DFT results

DFT (LDA) run on C10H16O5 in P1 finished: computed smallest direct gap = 5.290 eV
DFT-r2SCAN run on CoPt3 in Pm-3m, +1% uniaxial strain along [001], other dimensions held finished: D(E) averaged from about 0.2 eV below to about 0.2 eV above EF = 0.806 states/eV per atom, average Fermi velocity = 4.182 10⁵ m/s, spin polarisation of the electronic states near the Fermi level = -16.56 %, maximum atom-resolved spin moment = 2.216 Bohr magnetons [experiment: unstrained CoPt3 (Pm-3m): ordered moment 1.64 μB (for Co, polarized neutron diffraction)]
SOGGA run on BaS6 in C2/c finished: computed smallest direct gap = 0.913 eV
HSE06+D3(BJ) run on Hg2Ga2S3Se in R3m finished: electron effective mass = 0.12 mₑ
DFT-r2SCAN run on Ca3Ta2O3Se4 in P63, on the lattice of Ca3Ta2O3S4 (remark: doubtful: the average over energy may be far from the value at the Fermi level itself, and can even change the other way) finished: D(E) averaged from about 0.4 eV below to about 0.4 eV above EF = 0.244 states/eV per atom
WC run on PuSe in Pm-3m finished: magnetic moment per atom = 2.96 μ_B/atom
DFT-HSE06 run on Al₄Pd₅La in P4/mmm, #123 finished: computed Eg = 0.00 eV
DFT-HSE06 run on TiTa₃C₄ in Pm3̄m, #221 finished: formation energy per atom = -0.85 eV atom⁻¹
DFT-HSE06 run on Ga6AlBN4As4 in P1, +3% biaxial strain in the (001) plane finished: computed Eg = 0.00 eV
HLE17 run on Zn₃Be₃Se₄Te₂ in P3m1, #156 finished: computed smallest direct gap = 1.803 eV
DFT-r2SCAN run on AgIr₄Ta₃ in P4/mmm, #123 finished: average volume per atom = 16.1 Å^3/atom
r²SCAN+D3(BJ) run on C₂I₄O₂Pt₂ in C2/c, #15, biaxial ε∥ = -2.25%, (001) plane (remark: doubtful: the result may have an error that comes from the set-up or the analysis) finished: electron effective mass = 2.67 mₑ